DFT results

Q: What does rigid-ion Morse (force field) give for ordered Ba$_{0.75}$Ca$_{0.25}$O (space group Cmmm, #65)?
A: The V/N is 18.8 Å³ per atom.

Q: What does PET-OMat-S (machine-learned potential) give for LaPdO4 (space group P-1)?
A: The V/N is 14.3 Å³ per atom.

Task: estimate the MACE-MPA-0 (machine-learned potential) result for LaRh2O6 (space group P-31m) (+2.4% biaxial strain in the (10-10) plane).
Answer: V/N 14.0 Å³ per atom

Task: estimate the SCAN+rVV10 result for ScPd$_5$As (space group P4/mmm, #123).
Answer: V/N 15.7 Å³ per atom

Q: What does PET-OMat-S (machine-learned potential) give for Ba$_2$BiInS$_5$ (space group Cmc2$_1$, #36)?
A: The V/N is 28.3 Å³ per atom.
Experimentally, Ba2BiInS5 (Cmc21) has a volume of 27.36 Å³/atom (293 K, diffraction).

Q: What does HSE06 give for Al$_2$TeO$_6$ (space group P$\bar{3}$1m, #162)?
A: The V/N is 9.2 Å³ per atom.

Q: What does r2SCAN give for YLu$_3$Cu$_4$C$_4$ (space group Fmm2, #42)?
A: The V/N is 15.0 Å³ per atom.

Task: estimate the PBEsol result for Mg3Pd4Ga2 (space group P-3m1).
Answer: V/N 15.2 Å³ per atom

Q: What does rVV10 give for VPt2SSe5 (space group P3m1)?
A: The V/N is 21.3 Å³ per atom.

Task: estimate the PET-OMat-S (machine-learned potential) result for NaCaTlSi (space group F-43m).
Answer: V/N 25.3 Å³ per atom

Q: What does rVV10 give for ordered Tl$_2$S$_{0.5}$Se$_{0.5}$ (space group C2/m, #12) ((010) biaxial strain, ε = -2.4%)?
A: The V/N is 31.4 Å³ per atom.

Task: estimate the MACE-MPA-0 (machine-learned potential) result for MgZrIrRh (space group P$\bar{4}$2m, #111).
Answer: V/N 16.5 Å³ per atom

Task: estimate the PBEsol result for Sb$_2$AsBi (space group I$\bar{4}$2d, #122).
Answer: V/N 26.8 Å³ per atom

Task: estimate the PBEsol result for TiPtAl2 (space group P21/m).
Answer: V/N 15.0 Å³ per atom

Q: What does HSE06 give for Ca$_4$Ni$_4$Al (space group C2/m, #12)?
A: The V/N is 20.6 Å³ per atom.

Task: estimate the PBEsol result for Al₂GaInN₄ (space group C2/m, monoclinic) (-1.5% uniaxial strain along [001]).
Answer: V/N 9.6 Å³ per atom